DFT results

Task: estimate the r2SCAN+rVV10 result for 1T-palladium diselenide (remark: without LO-TO splitting).
Answer: highest Γ-point phonon frequency 231 cm⁻¹
In experiments on PdSe2 (orthorhombic puckered pentagonal layered, Pbca), the highest zone-centre phonon is 271.5 cm⁻¹ (300 K, Raman).

Task: estimate the HISS+SOC result for orthorhombic ZnHg₂SSe₂ (Imm2).
Answer: average electron effective mass 0.09 m0

Q: What does rigid-ion Morse (force field) give for Zn2Sn3O8 (C2/m)?
A: The average volume per atom is 12.3 Å³ per atom.

Task: estimate the rVV10 result for trigonal Ti₃S₅Se (P3m1) (remark: without LO-TO splitting).
Answer: highest Γ-point phonon frequency 364 cm⁻¹

Q: What does SevenNet-0 (machine-learned potential) give for tetragonal Pd₅GeP (P4/mmm)?
A: The single-crystal elastic constant C44 is 36.15 GPa, the Poisson's ratio (Hill) is 0.399, the longitudinal acoustic velocity (polycrystalline average) is 4.615 km s⁻¹, the transverse wave speed cT in a polycrystalline solid is 1.892 km s⁻¹ and the Debye temperature derived from elastic moduli is 256.8 K.

Q: What does DFT (r2SCAN) give for Mg2CdHgTe4 (Pm)?
A: The calculated energy band gap is 1.06 eV.

Q: What does r2SCAN+rVV10 give for Hf3Ru2Co (P4/mmm)?
A: The formation energy per atom is -0.65 eV/atom.

Q: What does rVV10 give for triclinic GaHgBr₄ (P1̄) (at 4.5 gigapascals) (remark: without LO-TO splitting)?
A: The highest Γ-point phonon frequency is 285 cm⁻¹.

Q: What does hybrid DFT (HSE06) give for cubic SnCa₆Se₂S₆ (Fm3̄m)?
A: The formation energy per atom is -1.90 eV/atom.

Task: estimate the SCAN result for BaMgHg2Al2 (P-3m1).
Answer: electronic DOS in a window of about ±0.2 eV centered on the Fermi energy 0.428 states/eV per atom

Task: estimate the DFT (r2SCAN) result for tetragonal Ru₃Ni₃Zr₄Hf₂ (I4/mmm).
Answer: average volume per atom 16.8 Å³ per atom

Task: estimate the DFT (PBEsol) result for orthorhombic ordered In₀.₅Ga₀.₅As₀.₅Sb₀.₅ (Pmm2) (remark: without LO-TO splitting).
Answer: highest Γ-point phonon frequency 231 cm⁻¹

Task: estimate the optB88-vdW result for hexagonal AgPd (P6̄m2).
Answer: average volume per atom 16.3 Å³ per atom

Task: estimate the HISS result for monoclinic ordered Ba₁.₅Sr₀.₅SiS₄ (C2).
Answer: calculated direct band gap 4.744 eV

Task: estimate the BEEF-vdW result for tetragonal AlPt₆Sc (P4/mmm).
Answer: average volume per atom 15.8 Å³ per atom

Task: estimate the mTASK result for tetragonal SnHgN₂ (I4̄2d) (same cell size and shape as CdSnN₂).
Answer: calculated energy band gap 0.00 eV

Task: estimate the vdW-DF3-opt2 result for hexagonal Al₃Pt₂Y (P6/mmm).
Answer: formation energy per atom -1.01 eV/atom

Q: What does DFT (LDA) give for GaBr2I (P63/mmc) (-0.5% biaxial strain in the (11-20) plane) (remark: doubtful: it relaxed to a cell whose proportions differ from the given one's by over 8%)?
A: The average volume per atom is 34.9 Å³ per atom.

Q: What does CHGNet 0.3.0 (machine-learned potential) give for orthorhombic PdPtNi₂V₂ (Pmm2)?
A: The average volume per atom is 13.1 Å³ per atom.

Q: What does optB88-vdW give for tetragonal Al₆NiCo₃Ti₂ (I4mm)?
A: The average volume per atom is 13.1 Å³ per atom.

Q: What does DFT (r2SCAN) give for rhombohedral Ir₃CoSb₄Te₄ (R3) (+1.2% (0001) biaxial strain) (remark: without LO-TO splitting)?
A: The highest Γ-point phonon frequency is 228 cm⁻¹.

Task: estimate the HSEsol result for monoclinic BiAl₃InAs₃ (Pm).
Answer: calculated energy band gap 0.73 eV

Q: What does PET-MAD-S 1.6 (machine-learned potential) give for cubic AuZrBeLi (F4̄3m)?
A: The polycrystalline shear modulus in the Voigt-Reuss-Hill approximation is 19.77 GPa, the Young's modulus (Voigt–Reuss–Hill average) is 56.06 GPa, the single-crystal elastic constant C11 is 128.1 GPa, the single-crystal elastic constant C12 is 106.5 GPa, the single-crystal elastic constant C44 is 29.67 GPa and the Poisson's ratio (Hill) is 0.418.

Q: What does rMS-RPBEl give for La6LuScO2 (Fm-3m)?
A: The electronic DOS in a window of about ±0.2 eV centered on the Fermi energy is 0.847 states/eV per atom.

Task: estimate the PET-MAD-S 1.6 (machine-learned potential) result for trigonal AlLaSi₂ (P3̄m1).
Answer: average volume per atom 21.8 Å³ per atom
Measurements on it find a volume of 21.80 Å³/atom (diffraction).

Q: What does SCAN give for orthorhombic silicon ditelluride (Ibam) (+0.75% (001) biaxial strain)?
A: The calculated direct band gap is 0.559 eV.

Q: What does DFT (LDA) give for rhombohedral perovskite CuLaO₃ (-2.4% strain applied along the [0001] axis)?
A: The electronic DOS in a window of about ±0.2 eV centered on the Fermi energy is 0.271 states/eV per atom.

Task: estimate the DFT (PBEsol) result for hexagonal AlKSi (P6₃/mmc).
Answer: formation energy per atom -0.02 eV/atom

Task: estimate the PET-OMat-S (machine-learned potential) result for hexagonal InCu₃ (P6₃/mmc).
Answer: formation energy per atom 0.00 eV/atom

Task: estimate the PET-OMAD-S (machine-learned potential) result for tetragonal Zn₂CdS₃ (I4̄m2).
Answer: single-crystal elastic constant C44 36.94 GPa, Poisson's ratio (Hill) 0.329, longitudinal acoustic velocity (polycrystalline average) 4.854 km s⁻¹, transverse wave speed cT in a polycrystalline solid 2.450 km s⁻¹ and Debye temperature derived from elastic moduli 296.8 K

Q: What does DFT (r2SCAN) give for trigonal Al₂ScSi₂ (P3̄m1)?
A: The average volume per atom is 18.5 Å³ per atom.

Q: What does HISS+SOC give for triclinic GaHg₂CuTeS₃ (P1)?
A: The average volume per atom is 23.7 Å³ per atom.